DFT results

* In6WO12 (R-3): DFT-PBEsol mean atomic volume 12 Å³ per atom [experimental value: volume = 12.19 Å³/atom (diffraction)]
* indium monophosphide, -2.25% uniaxial strain along [110]: DFT-PBEsol mean atomic volume 25 Å³ per atom [experimental value: unstrained InP (F-43m): volume = 25.27 Å³/atom (diffraction)]
* Th2SbN2 (I4/mmm), -3% biaxial strain in the (001) plane: DFT-PBEsol mean atomic volume 21 Å³ per atom [experimental value: unstrained Th2SbN2 (I4/mmm): volume = 22.25 Å³/atom (diffraction)]
* Ni3SeO6 (R3), +1% biaxial strain in the (10-10) plane: PET-OMat-S (machine-learned potential) (remark: not the ground state) mean atomic volume 10 Å³ per atom
* Pt2Pd3Ge2Sn3 (P3m1), at 4 GPa: DFT-PBEsol mean atomic volume 19 Å³ per atom
* Bi2CuO4 (I4/mmm): PET-OMat-S (machine-learned potential) mean atomic volume 14 Å³ per atom [experimental value: Bi2CuO4 (P4/ncc): volume = 15.03 Å³/atom (290 K, diffraction)]
* BaSrMnWO6 (F-43m), at 12 GPa: SevenNet-0 (machine-learned potential) mean atomic volume 13 Å³ per atom
* TaNbCN (P3m1), -0.75% uniaxial strain along [0001]: DFT-PBEsol mean atomic volume 13 Å³ per atom
* In2CS (P3m1), +1% biaxial strain in the (0001) plane: DFT-PBEsol mean atomic volume 21 Å³ per atom
* filled skutterudite LaRu4P12, -1.6% biaxial strain in the (111) plane: DFT-r2SCAN mean atomic volume 15 Å³ per atom
* trigonal Te (P3121), -1% biaxial strain in the (0001) plane: DFT-PBE mean atomic volume 35 Å³ per atom [experimental value: unstrained Te (P3121): volume = 33.99 Å³/atom (diffraction)]
* PtGa2 (P4/mmm): PET-MAD-S 1.6 (machine-learned potential) mean atomic volume 17 Å³ per atom [experimental value: PtGa2 (Fm-3m): volume = 17.21 Å³/atom (diffraction)]